Simulation summary

NaCl-type CaTe, -2% biaxial strain in the (111) plane by PBE+rVV10L => V/N 31 A^3/atom; vs measured: unstrained CaTe (Fm-3m): volume = 31.93 Å³/atom (diffraction)
IrO2 (P42/mnm) by MACE-MPA-0 (machine-learned potential) => V/N 11 A^3/atom; vs measured: volume = 10.68 Å³/atom (diffraction)
hexagonal close-packed Ti, -1.6% biaxial strain in the (0001) plane by SevenNet-l3i5 (machine-learned potential) => V/N 17 A^3/atom; vs measured: unstrained Ti (P63/mmc): volume = 17.66 Å³/atom (diffraction)
antifluorite Rb2Te (Fm-3m) by GGA-PBE => V/N 53 A^3/atom
Nb2CN (P-6m2) by SevenNet-l3i5 (machine-learned potential) => V/N 11 A^3/atom
hexagonal diamond Sn (P63/mmc) by PET-OMat-S (machine-learned potential) => V/N 37 A^3/atom; vs measured: Sn (I41/amd): volume = 27.06 Å³/atom (298 K, diffraction)
zircon-type LaPO4 by GGA-PBEsol => V/N 14 A^3/atom; vs measured: LaPO4 (P21/c): volume = 12.66 Å³/atom (diffraction)
perovskite-type LuRh3B by GGA-PBE => V/N 15 A^3/atom; vs measured: volume = 13.99 Å³/atom (diffraction)
anatase-type SnO2 by PET-OMAD-S (machine-learned potential) => V/N 14 A^3/atom; vs measured: SnO2 (P42/mnm): volume = 11.92 Å³/atom (diffraction)
hcp Zn (P63/mmc), +1.5% biaxial strain in the (11-20) plane by r²SCAN => V/N 15 A^3/atom; vs measured: unstrained Zn (P63/mmc): volume = 15.21 Å³/atom (diffraction)
NiAg (I41/amd) by GGA-PBEsol => V/N 13 A^3/atom
BN (F-43m), -3% biaxial strain in the (001) plane by revTPSS => V/N 6 A^3/atom; vs measured: unstrained BN (F-43m): volume = 5.91 Å³/atom (diffraction)
NbRuRhAl (P4mm) by r²SCAN => V/N 15 A^3/atom
Nb2MoCN2 (P3m1) by GGA-PBE => V/N 11 A^3/atom
MgTe (Fm-3m) by GGA-PBEsol => V/N 26 A^3/atom; vs measured: MgTe (P63mc): volume = 33.00 Å³/atom (diffraction)
β-LiAg (Pm-3m) by GGA-PBEsol => V/N 15 A^3/atom; vs measured: volume = 15.90 Å³/atom (diffraction)
B1 YS by GGA-PBE => V/N 21 A^3/atom; vs measured: volume = 20.65 Å³/atom (diffraction)
BaMg2Bi2 (C2/m) by PET-OMAD-S (machine-learned potential) => V/N 33 A^3/atom; vs measured: BaMg2Bi2 (P-3m1): volume = 33.63 Å³/atom (diffraction)
antiperovskite Sc3InN by PET-MAD-S 1.6 (machine-learned potential) => V/N 18 A^3/atom; vs measured: volume = 17.60 Å³/atom (diffraction)
PtS (P42/mmc), -1.5% uniaxial strain along [001] by GGA-PBEsol => V/N 18 A^3/atom; vs measured: unstrained PtS (P42/mmc): volume = 18.36 Å³/atom (diffraction)
zinc-blende BP, +0.75% biaxial strain in the (110) plane by PET-OMAD-S (machine-learned potential) => V/N 12 A^3/atom; vs measured: unstrained BP (F-43m): volume = 11.77 Å³/atom (diffraction)
cubic perovskite LiBaF3, at 4 GPa by GGA-PBEsol => V/N 12 A^3/atom
C15 CaPd2 by PET-OMat-S (machine-learned potential) => V/N 19 A^3/atom
Ga-I, +1% uniaxial strain along [100] by GGA-PBEsol => V/N 19 A^3/atom; vs measured: unstrained Ga (Cmce): volume = 19.47 Å³/atom (diffraction)